Calculations on orthorhombic Sc₃Au₄Sn₄ intermetallic (Immm) with r2SCAN meta-GGA yield an ε′(633 nm) of 4.2 and an imaginary part of the dielectric function at 633 nm of 26.
Calculations on orthorhombic niobium iron boride NbFeB₄ (Pbam) with r2SCAN meta-GGA yield a B–B nearest-neighbor distance of 1.66 angstrom, a minimum Fe–B interatomic distance of 2.10 angstrom and a minimum Nb–B interatomic distance of 2.44 angstrom.
With r2SCAN meta-GGA, we obtain for CeMgPd (P-62m) a Ce 5d electron count per atom (filled states) of 2.4, a normalized first moment of the occupied Ce 5d projected density of states about E_F of -1.94 eV, a Ce 4f electron count per atom (filled states) of 1.2, a normalized first moment of the occupied Ce 4f projected density of states about E_F of -0.31 eV, a Pd 4d electron count per atom (filled states) of 9.4 and a normalized first moment of the occupied Pd 4d projected density of states about E_F of -3.40 eV.
Calculations on SrNp2N4 (I41/amd) with r2SCAN meta-GGA yield a minimum Np–N interatomic distance of 2.02 angstrom and a minimum Sr–N interatomic distance of 2.55 angstrom.
With r2SCAN+rVV10, we obtain for orthorhombic I (Immm) an atomic volume of 40.2 Å^3/atom. In experiments on I (Cmce), the volume is 42.63 Å³/atom (diffraction).
Calculations on triclinic lanthanum cobalt chloride La₆CoCl₁₀ (P1̄) with r2SCAN+rVV10 yield a m_e* at 16° from [11̄0] of 13 mₑ, a conduction-band effective mass 24° off the ac-plane normal of 16 mₑ and an effective mass m_n* for electrons 8° away from the c axis of 19 mₑ.
With r2SCAN meta-GGA, we obtain for orthorhombic BaCu₂S₂ a Ba 5p electron count per atom (filled states) of 6.0, a normalized first moment of the occupied Ba 5p projected density of states about the VBM of -13.26 eV, a Cu 3d electron count per atom (filled states) of 9.8, a normalized first moment of the occupied Cu 3d projected density of states about the VBM of -2.26 eV, a S 3p electron count per atom (filled states) of 5.2 and a normalized first moment of the occupied S 3p projected density of states about the VBM of -3.91 eV.
With HSE06 hybrid DFT, we obtain for CaInBi (Cmcm) a calculated E_gap with SO coupling of 0.00 eV.
Calculations on triclinic NaBi₃O₂(PO₄)₂ (P1) with r2SCAN shifted to the HSE06 gap yield a principal index of refraction at λ = 589 nm with vibration direction 53° from c of 1.98, an index of refraction at 34° to the b-axis for a wavelength of 589 nm of 1.99 and a 589 nm index of refraction with vibration direction approximately normal to (100) of 2.04.
Calculations on monoclinic cesium holmium yttrium selenide Cs₂HoYSe₄ (P2/m) with HSE06 hybrid DFT (remark: 4f levels left out) yield a calculated E_gap of 2.59 eV.
With r2SCAN meta-GGA, we obtain for Ca2YMg5 (I4/mmm) a Mg–Mg nearest-neighbor distance of 3.21 angstrom, a minimum Y–Mg interatomic distance of 3.21 angstrom and a minimum Ca–Mg interatomic distance of 3.37 angstrom.
With r2SCAN+U, we obtain for triclinic cesium potassium plutonium bromide Cs₃KPu₂Br₉ (P1̄) a Bader volume averaged over Cs sites of 45.4 Å^3, a Bader volume averaged over K sites of 20.2 Å^3, a Bader volume averaged over Pu sites of 23.0 Å^3 and a Bader volume averaged over Br sites of 46.1 Å^3.
With r2SCAN+U, we obtain for monoclinic MgFeGe₂O₆ (C2/c) an electron band mass of 0.38 mₑ.
With r2SCAN meta-GGA, we obtain for hexagonal zirconium gallium oxide Zr₅Ga₃O (P6₃/mcm) a Zr 4d electron count per atom (filled states) of 2.9, a normalized first moment of the occupied Zr 4d projected density of states about E_F of -1.90 eV, a Ga 4s electron count per atom (filled states) of 1.1, a normalized first moment of the occupied Ga 4s projected density of states about E_F of -6.52 eV, a Ga 4p electron count per atom (filled states) of 2.4 and a normalized first moment of the occupied Ga 4p projected density of states about E_F of -1.99 eV.
With r2SCAN+rVV10, we obtain for monoclinic yttrium scandium zirconium antimonide Y₂ScZrSb₄ (P2/m) an atomic volume of 27.0 Å^3/atom.
Calculations on hexagonal lanthanum nickel aluminum silicide La₃NiAl₃Si₂ (P6̄2m) with r2SCAN meta-GGA yield an average Bader charge of La of 1.31 e, an average Bader charge of Ni of -1.46 e, an average Bader charge of Al of 0.34 e and an average Bader charge of Si of -1.75 e.